NiO (#166), +3.6% [1-100]/[0001] shear strain by rigid-ion Morse (force field) => ΔE vs. the undeformed cell 4.211 meV per atom, τ_shear 4.039 GPa
Ni (I4/mmm) by DFT-PBE (remark: doubtful) => D(E) averaged from about 0.4 eV below to about 0.4 eV above EF 2.152 states/eV per atom
SMoO6 (#90) by DFT-r2SCAN => mean atomic volume 13 Å³/atom [expt.: SMoO6 (C2/c): volume = 14.08 Å³/atom (153 K, diffraction)]
Zr2N2ClBr (#25) by PBE+D3(BJ) (remark: doubtful; without LO-TO splitting) => maximum zone-center phonon frequency (no LO-TO splitting) 645 cm-1
Hf5VC4 (P-3m1) by DFT-PBEsol => D(E) averaged from about 0.2 eV below to about 0.2 eV above EF 0.311 states/eV per atom
Ni4N (#215) by DFT-PBE => D(E) averaged from about 0.2 eV below to about 0.2 eV above EF 0.890 states/eV per atom
PtCd2Zn (#123) by LAK => D(E) averaged from about 0.2 eV below to about 0.2 eV above EF 0.312 states/eV per atom, mean magnitude of the group velocity on the Fermi surface 10.54 10⁵ m/s
W2Hf3C5 (#119) by DFT (LDA) => E_form 0.0 eV per atom